Computed values

DFT-PBEsol predicts that 2-MnP4 (P-1) (-1% biaxial strain in the (010) plane) has an atomic volume of 14 A^3/atom. In experiments on unstrained MnP4 (P-1), the volume is 14.61 Å³/atom (diffraction). DFT-PBEsol predicts that BaMoRuAs₂ (I4̄m2) (remark: without LO-TO splitting) has a highest phonon wavenumber at q = 0 (without LO–TO splitting) of 269 1/cm. TM gives Ag₂PbSnCl₆ (R3) (remark: doubtful: it relaxed to a cell whose proportions differ from the given one's by over 8%) a computed band gap of 3.0 eV. Hartree-Fock gives ThTeF₂ (Pmmn) (ε = -2.4% along [001], all other strain components zero) an E_strain of 5.503 meV/atom and a σ (uniaxial, tension positive) of -3.628 GPa. MACE-MPA-0 (machine-learned potential) gives MnCoPtNi (Pmmm) (remark: without LO-TO splitting) a highest phonon wavenumber at q = 0 (without LO–TO splitting) of 245 1/cm. mBEEF gives Sr2CdPbS4 (P2/m) an atomic volume of 26 A^3/atom. r2SCAN+SOC gives ZrNb2Al (P4/mmm) (remark: doubtful) an avg. Fermi velocity v_F of 3.546 10⁵ m/s. DFT-PBEsol predicts that Ga₂SeTe₂ (Cc) (-1.5% (010) biaxial strain) has a wavenumber of the lowest-lying optical phonon at the Brillouin zone centre (negative if imaginary) of 35.97 1/cm.